At the MACE-MPA-0 (machine-learned potential) level, Y₄GaN₅ in R-3m, No. 166 (remark: without LO-TO splitting) shows a highest phonon wavenumber at q = 0 (without LO–TO splitting) of 555 cm-1. At the DFT-PBEsol level, RuSi in P213 (on the lattice of CoSi) (remark: without LO-TO splitting) shows a highest phonon wavenumber at q = 0 (without LO–TO splitting) of 580 cm-1. According to PET-OMAD-S (machine-learned potential), YGa2Al3N6 in P3m1 (remark: without LO-TO splitting) has a highest phonon wavenumber at q = 0 (without LO–TO splitting) of 808 cm-1. According to DFT-PBE, B2 CoTi in Pm-3m (remark: doubtful; without LO-TO splitting) has a highest phonon wavenumber at q = 0 (without LO–TO splitting) of 230 cm-1. At the optB88-vdW level, Pt₃S₂Se₄ in C2/m, No. 12 ((001) in-plane biaxial strain of -2.4%) (remark: doubtful: it relaxed to a cell whose proportions differ from the given one's by over 8%; without LO-TO splitting) shows a highest phonon wavenumber at q = 0 (without LO–TO splitting) of 323 cm-1. According to DFT-PBE, ordered Sc₀.₅Al₀.₅N in P4/mmm, No. 123 ((100) in-plane biaxial strain of +3%, no out-of-plane cell relaxation) (remark: without LO-TO splitting) has a highest phonon wavenumber at q = 0 (without LO–TO splitting) of 553 cm-1. According to PET-OMat-S (machine-learned potential), Ca₃SiSe in P3m1, No. 156 (remark: without LO-TO splitting) has a highest phonon wavenumber at q = 0 (without LO–TO splitting) of 325 cm-1. According to DFT-PBE, Mg₂AuGe in F-43m, No. 216 (remark: without LO-TO splitting) has a highest phonon wavenumber at q = 0 (without LO–TO splitting) of 239 cm-1. At the PET-OMat-S (machine-learned potential) level, ordered Hf₀.₅Ti₀.₅WO₄ in Pm, No. 6 (remark: doubtful: it relaxed to a cell whose proportions differ from the given one's by over 8%; without LO-TO splitting) shows a highest phonon wavenumber at q = 0 (without LO–TO splitting) of 760 cm-1. According to PET-OMat-S (machine-learned potential), InGa2N3 in I-4m2 (+2% uniaxial strain along [001]) (remark: without LO-TO splitting) has a highest phonon wavenumber at q = 0 (without LO–TO splitting) of 619 cm-1. At the DFT-PBE level, WO3 in Pm-3m (remark: without LO-TO splitting) shows a highest phonon wavenumber at q = 0 (without LO–TO splitting) of 549 cm-1. According to PET-OMat-S (machine-learned potential), PbGeCl₄ in R-3m, No. 166 (remark: without LO-TO splitting) has a highest phonon wavenumber at q = 0 (without LO–TO splitting) of 181 cm-1. According to DFT-PBEsol, ZrTa2 in I4/mmm (+3% uniaxial strain along [001]) (remark: without LO-TO splitting) has a highest phonon wavenumber at q = 0 (without LO–TO splitting) of 163 cm-1. At the PBE+D4 level, CdZnSSe in P3m1 (remark: without LO-TO splitting) shows a highest phonon wavenumber at q = 0 (without LO–TO splitting) of 294 cm-1. According to PBE+D3(BJ), ordered Zn₀.₅Hg₀.₅I₂ in P-4m2, No. 115 (-2.4% axial strain in the [100] direction) (remark: without LO-TO splitting) has a highest phonon wavenumber at q = 0 (without LO–TO splitting) of 200 cm-1. At the SevenNet-l3i5 (machine-learned potential) level, VGeSi in Fdd2 (remark: without LO-TO splitting) shows a highest phonon wavenumber at q = 0 (without LO–TO splitting) of 400 cm-1. According to CHGNet 0.3.0 (machine-learned potential), Sr₃HfMn₂O₉ in P4/mmm, No. 123 (remark: not the ground state; without LO-TO splitting) has a highest phonon wavenumber at q = 0 (without LO–TO splitting) of 679 cm-1. According to r2SCAN+rVV10, Al₂NP in R3m, No. 160 (remark: without LO-TO splitting) has a highest phonon wavenumber at q = 0 (without LO–TO splitting) of 664 cm-1. According to DFT-PBE, Pb₂AlTaO₆ in P4/mmm, No. 123 ((001) in-plane biaxial strain of +0.5%) (remark: without LO-TO splitting) has a highest phonon wavenumber at q = 0 (without LO–TO splitting) of 712 cm-1. According to DFT-PBEsol, beta-HgS in F-43m, No. 216 (same cell size and shape as CdS) (remark: doubtful; without LO-TO splitting) has a highest phonon wavenumber at q = 0 (without LO–TO splitting) of 184 cm-1. Experiment gives HgS (F-43m) a highest zone-centre phonon of 177 cm⁻¹ (film, optical spectra). According to DFT-PBE, an ultrathin sheet of ScBCO (remark: without LO-TO splitting) has a highest phonon wavenumber at q = 0 (without LO–TO splitting) of 718 cm-1. According to PW91, alpha-Mg₃Sb₂ ((10-10) in-plane biaxial strain of -3%, no out-of-plane cell relaxation) (remark: without LO-TO splitting) has a highest phonon wavenumber at q = 0 (without LO–TO splitting) of 260 cm-1. According to PET-OMat-S (machine-learned potential), ordered Sn₀.₂Si₀.₈C in P3m1, No. 156 (remark: without LO-TO splitting) has a highest phonon wavenumber at q = 0 (without LO–TO splitting) of 911 cm-1. According to MACE-MPA-0 (machine-learned potential), Ge3C in P3m1 (remark: without LO-TO splitting) has a highest phonon wavenumber at q = 0 (without LO–TO splitting) of 571 cm-1. At the DFT-PBEsol level, ordered Ti₀.₅Hf₀.₅O₂ in F-43m, No. 216 (remark: without LO-TO splitting) shows a highest phonon wavenumber at q = 0 (without LO–TO splitting) of 992 cm-1. At the DFT-PBEsol level, Sr₂GaTaO₆ in Fm-3m, No. 225 ((110) in-plane biaxial strain of +1%) (remark: without LO-TO splitting) shows a highest phonon wavenumber at q = 0 (without LO–TO splitting) of 844 cm-1. According to DFT-PBEsol, an ultrathin sheet of MgGeI₄ (remark: without LO-TO splitting) has a highest phonon wavenumber at q = 0 (without LO–TO splitting) of 248 cm-1. At the DFT-PBEsol level, CsRbMgSe₂ in P-4m2, No. 115 (remark: without LO-TO splitting) shows a highest phonon wavenumber at q = 0 (without LO–TO splitting) of 245 cm-1. According to rVV10, GaAs in P6₃/mmc, No. 194 (remark: without LO-TO splitting) has a highest phonon wavenumber at q = 0 (without LO–TO splitting) of 299 cm-1. In the lab, GaAs (F-43m) shows a highest zone-centre phonon of 267.5 cm⁻¹ (zone-centre TO phonon). According to DFT-PBE, K3Au3Sb2 in R-3m (-1.5% uniaxial strain along [0001]) (remark: without LO-TO splitting) has a highest phonon wavenumber at q = 0 (without LO–TO splitting) of 182 cm-1. According to PET-OMat-S (machine-learned potential), WC-type MoN in P-6m2, No. 187 ((0001) in-plane biaxial strain of -3%) (remark: without LO-TO splitting) has a highest phonon wavenumber at q = 0 (without LO–TO splitting) of 463 cm-1. At the PET-OMat-S (machine-learned potential) level, an ultrathin sheet of HfTe₂ (ε_biax = +1% in plane) (remark: without LO-TO splitting) shows a highest phonon wavenumber at q = 0 (without LO–TO splitting) of 166 cm-1.